r2SCAN+D4 run on Cu2Ga3Se4Br3 in Pm, gap: HSE06, wavelength: 589, thickness: 500 finished: calculated Kane energy of the transition across the least direct gap = 0.60 eV
r2SCAN+rVV10 run on Rb2GeI2Br2 in I4/mmm finished: density = 4.07 g/cm³, cohesive energy = 2.93 eV/atom
DFT (r2SCAN) run on defect chalcopyrite zinc gallium telluride finished: magnetic moment = 0.0 μB/atom
r2SCAN+rVV10 run on Zn2ScInS4 in R-3m finished: volume = 21 Å³/atom
DFT-PBEsol run on YAc3Sb2 in P-4m2 finished: volume = 34 Å³/atom
DFT (r2SCAN) run on SrGa in P63/mmc, no spin finished: volume = 32 Å³/atom
r2SCAN+rVV10 run on RbHgCl in P4/nmm finished: width of the hyperbolic range of photon energy = 0.20 eV, chroma C* = 14, lightness L* = 56, redness a* = -2, yellowness b* = -14, share of sunlight that a flat surface absorbs = 80 %
r2SCAN+rVV10 run on NaLiRa2F6 in P4/mmm finished: static dielectric constant = 16
hybrid DFT (HSE06) run on Rh2O3(II)-type gallium oxide finished: calculated band gap = 4.3 eV [experiment: Ga2O3 (C2/m): band gap = 4.9 eV (bulk)]
r2SCAN+rVV10, from the optical spectrum run on AgSn2SbTe4 in Cmmm finished: plasma energy of the free electrons = 1.74 eV
PET-MAD, anharmonic (SCPH), at 300 K (on a structure that the potential relaxed and DFT didn't) run on cubic cesium germanium iodide in Pm-3m, temperature: 300 finished: volume at 300 K by SCPH in a learned potential = 44.09 Å³ per atom [experiment: CsGeI3 (R3m): volume = 42.79 Å³/atom (293 K, diffraction)]
r2SCAN+rVV10 run on Na2ZnBr4 in I-42m finished: magnetic moment = 0.0 μB/atom
r2SCAN+rVV10, from the optical spectrum run on AcTe2F in Amm2 finished: plasma energy of the free electrons = 5.23 eV
r2SCAN+D4 run on GaPH3Cl in Cm finished: density = 2.27 g/cm³, energy above competing phases = 73 meV/atom
hybrid DFT (HSE06) run on GaNH2 in P3m1 finished: calculated band gap = 2.9 eV
Boltzmann equation in PET-MAD, on a structure that the potential relaxed and DFT didn't run on scheelite YLF, temperature: 300 finished: mean lattice thermal conductivity at 300 K by the Boltzmann equation in a learned potential = 5.62 W/(m K), lattice thermal conductivity in its best direction at 300 K by the Boltzmann equation in a learned potential = 6.48 W/(m K), lattice thermal conductivity in its worst direction at 300 K by the Boltzmann equation in a learned potential = 5.20 W/(m K), ratio of the best direction's lattice thermal conductivity to the worst's at 300 K by the Boltzmann equation in a learned potential = 1.25, mean lattice thermal conductivity with one isotope of each element at 300 K by the Boltzmann equation in a learned potential = 5.64 W/(m K), mean width of the phonons, as a share of their frequency, at 300 K by the Boltzmann equation in a learned potential = 2.1 % [experiment: thermal conductivity = 6 W/(m K) (single crystal)]
DFT (r2SCAN) run on B2 LuMg finished: density = 6.44 g/cm³, energy above competing phases = -6 meV/atom, cohesive energy = 3.07 eV/atom, states at Fermi level = 1.00 per eV per atom
DFT (r2SCAN) run on GdMo2Al4 in I4/mmm finished: formation energy = -0.4 eV/atom
DFT (r2SCAN) run on ZrVSb in P-3m1 finished: formation energy = -0.4 eV/atom
an independent-particle absorption spectrum (r2SCAN, shifted to HSE06's gap) run on ThZr2GeO8 in I-42m finished: electronic permittivity by independent particles = 4.19, long-wave birefringence by independent particles = 0.085, long-wave refractive index by independent particles = 2.05, birefringence at 589 nm, if that lies below the direct gap = 0.092, refractive index at 589 nm, if that lies below the direct gap = 2.08, spread of the onset of absorption between polarisations = 0.08 eV
HSE06+D3 run on In4Se5 in P3m1 finished: calculated band gap = 1.0 eV
DFT (r2SCAN) run on BeGeF6 in R-3 finished: formation energy = -2.9 eV/atom
DFT (r2SCAN) run on KNaB10C2 in P4/nmm finished: static dielectric constant = 8
DFT (r2SCAN) run on ZnSc2O4 in R3m finished: formation energy = -3.1 eV/atom
DFT (LDA) run on Sc5B6 in P-6m2 finished: formation energy = -0.7 eV/atom
r2SCAN+rVV10 run on Sr(SeCN)2 in C2/c (remark: without LO-TO splitting) finished: highest zone-center phonon = 2088 cm-1
hybrid DFT (HSE06) run on CuPt-type InGaAs2 finished: calculated band gap = 0.4 eV [experiment: Ga0.5In0.5As (alloy): band gap = 0.8 eV (polycrystal, 100 K, direct, n = 5e16 to 2.5e18 cm-3, photoconductivity)]
DFT (r2SCAN) run on LaAcAl2O6 in Fm-3m finished: density = 7.65 g/cm³, energy above competing phases = 7 meV/atom, cohesive energy = 6.77 eV/atom
PBEsol, at 300 K with vibrations run on ScNbGaC in P-6m2 finished: volume at 300 K with vibrations by PBEsol = 15.25 Å³ per atom
hybrid DFT (HSE06) run on cesium azide in C2/m finished: calculated band gap = 5.6 eV
DFT (r2SCAN) run on Zr6Sb2Se in P-62m finished: magnetic moment = 0.0 μB/atom
r2SCAN+rVV10 fit to orders run on KMn2SbSe in I4mm, transition: Néel finished: Curie-Weiss temperature by the fit to orders = -1912 K, magnon bandwidth by the fit to orders = 166 meV